According to PBE+U, tetragonal calcium fluoride (CaF<sub>2</sub>) (space group P4<sub>2</sub>/mnm) (remark: without LO-TO splitting) has a highest Γ-point phonon frequency of 415 cm^-1. Measurements on CaF2 (fluorite, Fm-3m) find a highest zone-centre phonon of 323 cm⁻¹ (single crystal, 300 K, Raman spectroscopy).
According to PET-MAD-S 1.6 (machine-learned potential), orthorhombic TiPtSi (space group Pnma) (-2% biaxial strain in the (010) plane) (remark: without LO-TO splitting) has a highest Γ-point phonon frequency of 457 cm^-1.
At the PET-OMat-S (machine-learned potential) level, trigonal Te (space group P3221) (remark: without LO-TO splitting) shows a highest Γ-point phonon frequency of 134 cm^-1. Experiment gives it a highest zone-centre phonon of 142 cm⁻¹ (crystalline tellurium, Raman scattering).
At the DFT-LDA level, L12 Pd<sub>3</sub>Sn (space group Pm-3m) (remark: without LO-TO splitting) shows a highest Γ-point phonon frequency of 211 cm^-1.
According to DFT (PBE), orthorhombic titanium orthosilicate (TiSiO<sub>4</sub>) (space group Cmmm) (-1% biaxial strain in the (001) plane) (remark: without LO-TO splitting) has a highest Γ-point phonon frequency of 846 cm^-1.
According to revPBE+D3(BJ), α′-Ag<sub>3</sub>In (remark: without LO-TO splitting) has a highest Γ-point phonon frequency of 177 cm^-1.
According to PET-OMat-S (machine-learned potential), hcp samarium (space group P6<sub>3</sub>/mmc) (remark: without LO-TO splitting) has a highest Γ-point phonon frequency of 60 cm^-1.
At the PET-OMat-S (machine-learned potential) level, monoclinic Ag<sub>2</sub>Cu<sub>3</sub>NiSn<sub>2</sub> (space group Pm) (remark: without LO-TO splitting) shows a highest Γ-point phonon frequency of 197 cm^-1.
According to PET-OMat-S (machine-learned potential), TiMoIr4 (space group F-43m) (remark: without LO-TO splitting) has a highest Γ-point phonon frequency of 289 cm^-1.
According to r2SCAN+rVV10, cinnabar-type mercury telluride (remark: without LO-TO splitting) has a highest Γ-point phonon frequency of 172 cm^-1. Measurements on HgTe (zinc blende, F-43m) find a highest zone-centre phonon of 116 cm⁻¹ (film, 1.5 K, resonant Raman scattering).
At the DFT (PBEsol) level, orthorhombic silver sulfide (Ag<sub>2</sub>S) (space group Cmcm) (-1.5% biaxial strain in the (001) plane, other dimensions held) (remark: without LO-TO splitting) shows a highest Γ-point phonon frequency of 291 cm^-1.
At the MACE-MPA-0 (machine-learned potential) level, cubic Fe<sub>7</sub>Pt (space group Im-3m) (remark: without LO-TO splitting) shows a highest Γ-point phonon frequency of 282 cm^-1.